Compound, Space group, Functional, Mean atomic volume [Å3/atom], measured
tetragonal SrLa5Te8, I-4, r²SCAN+rVV10, 32.6, -
monoclinic CsRb2AsCl6, P21/c, r²SCAN+rVV10, 32.7, -
monoclinic HgFeO3, P21/m, r²SCAN+U+rVV10, 13.7, -
CrFe2As6, P2/m, DFT-r2SCAN, 16.0, -
orthorhombic Y2PdCuAl4, Amm2, DFT-r2SCAN, 18.5, -
monoclinic TlV3O8, P21/m, DFT-r2SCAN, 13.7, volume 13.55 Å³/atom (diffraction)
Ba2Pd4InSn3, P-4m2, DFT-r2SCAN, 24.5, -
monoclinic Ti4CoNiP2, Pm, DFT-r2SCAN, 13.8, -
Rh4PtGa, Cmmm, DFT-r2SCAN, 14.0, -
triclinic KYP2S6, P-1, DFT-r2SCAN, 24.1, -
hexagonal K3Co2H9, P63/mmc, DFT-r2SCAN, 13.1, -
monoclinic Ba6AsTe2At3, C2/m, r²SCAN+rVV10, 43.3, -
Rb2HgBe2Br6, P-1, r²SCAN+rVV10, 32.2, -
Rb2YbCdAs2, P-4m2, r²SCAN+rVV10, 30.6, -
rhombohedral Li4PaHf3S8, R-3m, DFT-r2SCAN, 18.0, -
CaPtGaSn, C2/m, DFT-r2SCAN, 20.9, -
monoclinic TeAt, C2/m, r²SCAN+rVV10, 40.5, -
tetragonal YTi4Co5, P4/mmm, DFT-r2SCAN, 14.4, -
orthorhombic TlHBr, Immm, r²SCAN+rVV10, 27.2, -
rhombohedral RbAg2IrCl6, R-3, r²SCAN+rVV10, 27.7, -
trigonal Y3Mg2Ga, P-3m1, DFT-r2SCAN, 25.6, -
trigonal KYCu2Sb2, P-3m1, r²SCAN+rVV10, 25.1, -
CsCl-type thorium monoarsenide, -, DFT-r2SCAN, 24.5, ThAs (Fm-3m): volume 26.62 Å³/atom (diffraction)
rhombohedral AgReCl6, R-3, DFT-r2SCAN, 23.6, -